Simulation summary

ScRh₆C₂Se₂ (Pm) was studied in DFT (PBEsol), where its lattice parameter along the a axis equals 7.131 Å, its lattice parameter b equals 3.199 Å, its c-axis lattice parameter equals 7.177 Å, its crystallographic density D_x equals 9.117 g cm⁻³, its average nearest-neighbor distance ⟨d_NN⟩ equals 2.126 Å and its angle between the a and c axes of the conventional cell equals 110.1 °.

MgGe₂ZrO₅ (P3m1) (+0.75% isotropic strain within the (0001) plane) was studied in r2SCAN+rVV10, where its lattice parameter along the a axis equals 3.230 Å, its c-axis lattice parameter equals 15.13 Å, its crystallographic density D_x equals 4.139 g cm⁻³, its average nearest-neighbor distance ⟨d_NN⟩ equals 2.027 Å, its minimum first-shell coordination distance d_min of Ge equals 2.051 Å and its first-shell Ge bond distance (max.) equals 2.054 Å.

Within DFT (PBE), InGa₃N₄ (P3m1) (+0.5% isotropic strain within the (0001) plane) is found to have a lattice parameter along the a axis of 3.322 Å, a c-axis lattice parameter of 10.81 Å, a crystallographic density D_x of 6.111 g cm⁻³, an average nearest-neighbor distance ⟨d_NN⟩ of 1.988 Å, a minimum first-shell coordination distance d_min of N of 1.948 Å and a first-shell N bond distance (max.) of 2.200 Å.

Ga₅B₂N₇ (R3m) was studied in DFT (r2SCAN), where its lattice parameter along the a axis equals 3.034 Å, its c-axis lattice parameter equals 52.08 Å, its crystallographic density D_x equals 5.619 g cm⁻³ and its average nearest-neighbor distance ⟨d_NN⟩ equals 1.777 Å.

Within DFT (PBEsol), SnSi₂GeO₈ (C2) (+3.6% [010] uniaxial strain) is found to have a lattice parameter along the a axis of 7.091 Å, a lattice parameter b of 7.377 Å, a c-axis lattice parameter of 7.225 Å, a crystallographic density D_x of 3.300 g cm⁻³, an average nearest-neighbor distance ⟨d_NN⟩ of 1.666 Å and a minimum first-shell coordination distance d_min of O of 1.629 Å.

Within DFT (PBEsol), SD-Li₂PNO₂ is found to have a lattice parameter along the a axis of 9.031 Å, a lattice parameter b of 5.399 Å, a c-axis lattice parameter of 4.702 Å, a crystallographic density D_x of 2.632 g cm⁻³, an average nearest-neighbor distance ⟨d_NN⟩ of 1.701 Å and a minimum first-shell coordination distance d_min of P of 1.558 Å. In experiments on Li2PNO2 (Cmc21), a = 9.069, b = 5.4, c = 4.686 Å (powder X-ray diffraction, on the paper's own axes).

BaSrRuO₄ (I4mm) was studied in DFT (PBEsol), where its lattice parameter along the a axis equals 3.885 Å, its c-axis lattice parameter equals 13.07 Å, its crystallographic density D_x equals 6.564 g cm⁻³, its average nearest-neighbor distance ⟨d_NN⟩ equals 2.154 Å, its minimum first-shell coordination distance d_min of Sr equals 2.563 Å and its first-shell Sr bond distance (max.) equals 2.752 Å.

Al₂PAs (R3m) (-0.75% isotropic strain within the (0001) plane) was studied in DFT (PBE), where its lattice parameter along the a axis equals 3.942 Å, its c-axis lattice parameter equals 19.54 Å, its crystallographic density D_x equals 3.029 g cm⁻³, its average nearest-neighbor distance ⟨d_NN⟩ equals 2.403 Å, its minimum first-shell coordination distance d_min of As equals 2.441 Å and its first-shell As bond distance (max.) equals 2.476 Å.